Compound & Symmetry & System & Theory & Remark & Result & lab value \\
\hline
cubic monocalcium silicate perovskite & - & +1.5% biaxial strain in the (110) plane & r2SCAN & - & ΔE vs. the undeformed cell 7.054 meV per atom; half-trace of the in-plane stress tensor (compression negative) 8.053 GPa & - \\
AgHI$_2$ & I4/mcm & - & HSE06 & - & computed minimum direct band gap 2.116 eV & - \\
Au$_3$In & I4/mmm & - & r²SCAN+SOC & - & volume per atom 18.2 Å³/atom & Au3In (Pmmn): volume = 17.98 Å³/atom (diffraction) \\
Mg$_3$Mn$_2$HgSe$_6$ & P3m1 & - & r2SCAN & not the ground state & formation energy per atom -1.07 eV per atom & - \\
Na$_2$GeTeO$_6$ & R$\bar{3}$ & - & PBEsol & - & computed E$_{gap}$ 1.14 eV & - \\
MgCdSc$_8$Zr$_2$ & I4/mmm & +0.8% biaxial strain in the (110) plane & r²SCAN+D3(BJ) & - & electronic density of states near the Fermi level (within about 0.4 eV) 1.313 states/eV per atom; ΔE vs. the undeformed cell 1.325 meV per atom; half-trace of the in-plane stress tensor (compression negative) 1.052 GPa & - \\
ordered ZnS$_{0.25}$Se$_{0.75}$ & P3m1 & -1.5% biaxial strain in the (0001) plane & r2SCAN & - & cell parameter a 3.892 Å; unit-cell parameter c 13.10 Å; crystal density 5.126 g cm⁻³; avg. NN distance r$_{NN}$ 2.390 Å; minimum first-shell distance around S 2.332 Å; first-shell S bond distance (max.) 2.364 Å & - \\
TiCoPtGa & I$\bar{4}$m2 & at 4 GPa & r2SCAN & - & cell parameter a 3.855 Å; unit-cell parameter c 7.155 Å; crystal density 11.61 g cm⁻³; avg. NN distance r$_{NN}$ 2.630 Å; minimum first-shell distance around Ga 2.630 Å; first-shell Ga bond distance (max.) 2.726 Å & - \\